{"compound": "zircon-type GdVO4", "method": "PBE+D3", "elastic constant C33 [GPa]": 291, "elastic constant C44 [GPa]": 42.4, "elastic constant C66 [GPa]": 13.4}
{"compound": "FeB-type ZrSi", "method": "RPBE", "lattice constant a [Å]": 7.056, "lattice constant b [Å]": 3.824, "lattice constant c [Å]": 5.352, "observed": "a = 6.993, b = 3.784, c = 5.3 Å (powder, Debye-Scherrer XRD, on the paper's own axes)"}
{"compound": "monoclinic CuO", "space_group": "C2/c", "method": "r²SCAN", "formation energy [eV/atom]": -0.8, "observed": "formation enthalpy -37.1 kcal/mol (298 K)"}
{"compound": "Cs2AgBiCl6 double perovskite", "space_group": "Fm-3m", "method": "MS2", "lattice constant a [Å]": 10.809, "observed": "a = 10.775 Å (powder X-ray diffraction at room temperature)"}